DFT (PBEsol) predicts that KWOsO6 (P312) (remark: doubtful: two programs disagree under PBEsol) has a max. atomic spin moment m_s of 1.947 Bohr magnetons. HSE12s gives tetragonal Pb2RuTaO6 (P4/mmm) (+2% biaxial strain in the (110) plane) a max. atomic spin moment m_s of 0.833 Bohr magnetons. hybrid DFT (HSE06) gives tetragonal MnAc2O4 (I4/mmm) a max. atomic spin moment m_s of 4.305 Bohr magnetons. DFT (PBEsol) gives tetragonal VHfS4 (I-4) (spins alternating (101) planes) a max. atomic spin moment m_s of 0.797 Bohr magnetons and an energy relative to the solution obtained from ferromagnetic initial spins of 14.87 meV per V atom. hybrid DFT (HSE06) gives cubic Ba2MnNbO6 (Fm-3m) (spins ferromagnetic) a max. atomic spin moment m_s of 3.880 Bohr magnetons. PBEsol+SOC gives monoclinic CsTiSe2 (C2/c) (-3% biaxial strain in the (100) plane) a max. atomic spin moment m_s of 0.820 Bohr magnetons and a magnitude of the largest atomic orbital magnetic moment of 0.008 Bohr magnetons. BLYP predicts that triclinic manganese hexafluorotitanate (MnTiF6) (P-1) (-3% biaxial strain in the (010) plane) has a max. atomic spin moment m_s of 4.495 Bohr magnetons. hybrid DFT (HSE06) gives hexagonal WCo3 (P-6m2) a max. atomic spin moment m_s of 2.101 Bohr magnetons. hybrid DFT (HSE06) gives UCu2Si2 (I4/mmm) a max. atomic spin moment m_s of 2.372 Bohr magnetons. As measured, it has an ordered moment of 2 μB (for U, neutron powder diffraction). r2SCAN+D3(BJ) predicts that C8H24Cl2CuN4O8 (P-1) has a max. atomic spin moment m_s of 0.600 Bohr magnetons. r2SCAN+rVV10 predicts that Ag2CoSnS4 (I-4) (-1% biaxial strain in the (001) plane) has a max. atomic spin moment m_s of 2.344 Bohr magnetons. DFT (r2SCAN) predicts that tetragonal PbVO2H (P4/mmm) has a max. atomic spin moment m_s of 1.701 Bohr magnetons.